PBE+U run on trigonal BaAgCrF6 (P-31c) finished: average volume per atom = 17.7 Å³ per atom
AM05 run on trigonal ordered Mg0.5Zn0.5O (P3m1), -2.4% equibiaxial strain in (0001) finished: average volume per atom = 11.7 Å³ per atom
PBEsol run on tetragonal Zr4CBi4 (I4/mmm) finished: average volume per atom = 31.5 Å³ per atom
MACE-MPA-0 (machine-learned potential) run on tetragonal Mn3Ag2Cu5 (P4/mmm) finished: average volume per atom = 14.0 Å³ per atom
PBE run on tetragonal NbRu2Al (P4/mmm) finished: average volume per atom = 14.8 Å³ per atom [experiment: NbRu2Al (Fm-3m): volume 14.43 Å³/atom (diffraction)]
CHGNet 0.3.0 (machine-learned potential) run on orthorhombic MnNBr (Cmmm), under 6 GPa finished: average volume per atom = 14.8 Å³ per atom
PET-OMat-S (machine-learned potential) run on orthorhombic NaAgH2S2 (Pccm) finished: average volume per atom = 20.7 Å³ per atom
non-SCC DFTB (tight binding) run on high quartz (silica) finished: average volume per atom = 13.0 Å³ per atom [experiment: volume 13.23 Å³/atom (diffraction)]